Computed values

* CaAl2C2 (P-3m1, trigonal), (0001) in-plane biaxial strain of -2.4%: hybrid DFT (HSE06) calculated smallest direct gap 2.816 eV
* B1 MgS: hybrid DFT (HSE06) calculated smallest direct gap 4.863 eV
* scheelite-type SrMoO4, (100) in-plane biaxial strain of +1.5%: AM05 calculated smallest direct gap 3.737 eV
* chalcopyrite AgAlSe2 (I-42d), at 1.5 GPa: hybrid DFT (HSE06) calculated smallest direct gap 2.386 eV; vs lab value: AgAlSe2 (I-42d) at ambient pressure: band gap = 2.7 eV (powder, diffuse reflectance)
* HfSiO4 (I4_1/amd, tetragonal), [110], [001] shear strain component = +4.5%: DFT (LDA) calculated smallest direct gap 5.538 eV
* Zn5Se3STe (Cm, monoclinic), (001) in-plane biaxial strain of +2%: evGW0@r2SCAN calculated smallest direct gap 2.463 eV
* AsSCl (P3m1), on the lattice of SbSCl: HSEsol calculated smallest direct gap 1.972 eV
* cubic Cu3N, (110) in-plane biaxial strain of +0.8%: hybrid DFT (HSE06) calculated smallest direct gap 1.699 eV, energy relative to the unstrained cell 0.898 meV/atom, mean in-plane stress, positive in tension 1.286 GPa; vs lab value: Cu3N (Pm-3m): smallest direct gap = 2.22 eV (film, deposited at N2 flow ratio 0.7, 5.0 Pa, Tauc plot)
* Sc3InN4 (Pmmm), -1.2% biaxial strain in the (010) plane: hybrid DFT (HSE06) calculated smallest direct gap 1.842 eV
* Mg2HgZnS4 (R3m, rhombohedral): DFT (PBEsol) calculated smallest direct gap 1.061 eV
* MgCd2ZnSO3 (Pm, monoclinic), +1.6% axial strain along [010] at fixed cross-section: HSE12s calculated smallest direct gap 1.959 eV, energy relative to the unstrained cell 1.789 meV/atom, uniaxial stress, positive in tension 2.266 GPa
* LaPdSb (F-43m): DFT (r2SCAN) calculated smallest direct gap 1.071 eV